DFT-HSE06 gives Sn substituting for Ti (SnTi) in dititanium carbide (space group I4_1/amd, No. 141) (1 in 16) a density of states N(E) averaged over approximately EF ± 0.4 eV of 0.359 states/eV per atom.
DFT-r2SCAN gives a neutral Ir vacancy defect (VIr) (13-fold site) in Al2 Ir3 Ta1 (space group P4/mmm, No. 123) (24-atom cell) an avg. 1NN radial relaxation around the defect (+ outward, − inward) of -0.017 Å and a greatest distance moved by any host atom of 0.086 Å.
rVV10 gives germanium(IV) sulfide (space group P2_1/c, No. 14) a V/N of 24.5 A^3/atom. When GeS2 (I-42d) is measured, the volume is 22.88 Å³/atom (diffraction).
DFT-r2SCAN predicts that Co substituting for Ti in alpha-Ti (space group P63/mmc) (1 in 36) has an a-axis lattice constant of 2.924 Å, a cell length c of 4.604 Å, a ⟨d⟩ from the doped site to its 12 NNs of 2.830 Å and a change in average atomic volume of -1.520 %.
DFT (LDA) gives the (001) surface of Ti2Sn (space group I4/mmm) (4.5 Å film) a density of states N(E) averaged over approximately EF ± 0.2 eV of 1.915 states/eV per atom.
DFT-PBEsol predicts that Cr1 Ir5 (space group P4/mmm, No. 123) has a density of states N(E) averaged over approximately EF ± 0.2 eV of 0.914 states/eV per atom, a polycrystalline shear modulus in the Voigt-Reuss-Hill approximation of 225.5 GPa, an E_VRH of 562.0 GPa, an elastic stiffness constant C11 of 726.0 GPa, an elastic stiffness constant C12 of 146.5 GPa and an elastic stiffness constant C13 of 244.4 GPa.
DFT-PBEsol predicts that Ca2 Hf1 P8 Ti1 Y4 (space group C2/m, No. 12) has a formation energy per atom of -1.37 eV per atom.
DFT-r2SCAN predicts that elemental rubidium (space group I4/mmm, No. 139) has a V/N of 95.0 A^3/atom. Measurements on Rb (Im-3m) find a volume of 88.70 Å³/atom (90 K, diffraction).
DFT-HSE06 predicts that Mo7 N8 W1 (space group C2/m, No. 12) has a density of states N(E) averaged over approximately EF ± 0.4 eV of 0.290 states/eV per atom.
DFT (LDA) gives a N2 Sb1 U2(101) slab (space group I4/mmm, No. 139) (7.3 Å film) an E_surf of 1.61 J/m².
DFT-r2SCAN predicts that a neutral Al-on-As antisite defect (AlAs) in Al4 As1 In1 Sb4 (space group R3m, No. 160) (70-atom cell) (remark: doubtful: the moment doesn't fit the electron count, so bands are partly filled on this k-mesh) has a net spin magnetisation per cell of 1 μB and a largest atomic spin magnetic moment of 0.176 μB.
rev-vdW-DF2 gives a Be1 Sb2 Sn1(110) slab (space group I-42d, No. 122) (6.4 Å film) a calculated energy gap of 0.00 eV.
DFT-PBEsol gives Mo substituting for Hf (MoHf) (site 3 of 4) in C2 Hf7 N5 (space group I4/mmm, No. 139) (14.3% Mo) a density of states N(E) averaged over approximately EF ± 0.4 eV of 0.328 states/eV per atom.
rMS-RPBEl gives a neutral In vacancy defect (VIn) (5-fold site) in Ba4 In6 Sr1 (space group P-6m2, No. 187) (33-atom cell) a density of states N(E) averaged over approximately EF ± 0.4 eV of 0.622 states/eV per atom.
DFT-HSE06 gives a Ni2 P2 Tb1(100) slab (space group I4/mmm, No. 139) (3.8 Å film) a magnetic moment per atom of 1.32 μB per atom.
DFT-HSE06 predicts that Ir1 La1 Sb1 (space group P31m, No. 157) has a density of states N(E) averaged over approximately EF ± 0.4 eV of 0.432 states/eV per atom.
DFT-HSE06 predicts that Pb substituting for Sc (PbSc) in strontium scandate (space group Cmcm, No. 63) (1 in 12) has a substitution energy of 8.24 eV.
DFT-PBEsol predicts that As1 Pb1 Rb1 (space group P6_3mc, No. 186) has a calculated maximum gap around the Fermi energy of 0.494 eV and a calculated E_gap (HOMO-LUMO) of 0.494 eV.
MACE-MPA-0 (machine-learned potential) gives a neutral Al vacancy defect (VAl) in Al1 Pt6 Ta1 (space group P4/mmm, No. 123) (32-atom cell, from the pure elements) a formation energy E_f of 2.59 eV.
BLYP predicts that an Ag1 Co1 H6 K2(11-20) slab (space group P-3m1, No. 164) (8.4 Å film) has an ionization potential of 3.39 eV.
DFT-r2SCAN gives a table salt(001) slab (14.0 Å film) an E_vac − E_CBM of 1.07 eV. In the lab, NaCl (Fm-3m) shows an electron affinity of 0.5 eV (single crystal, from Ag vacuum threshold minus Ag contact barrier, internal photoemission threshold).
DFT-r2SCAN predicts that a Cd1 Hg1 Te4 Zn2(010) slab (space group Cm, No. 8) (8.8 Å film) has a calculated smallest direct gap of 1.818 eV.
DFT-r2SCAN gives Cs2CuAuCl6 (space group I4/mmm) a hole effective mass (harmonic mean over directions) of 0.333 m_0.
r²SCAN+rVV10 predicts that the (100) surface of PtNiSi (space group P4/nmm) (12.4 Å film) has a density of states N(E) averaged over approximately EF ± 0.2 eV of 0.301 states/eV per atom.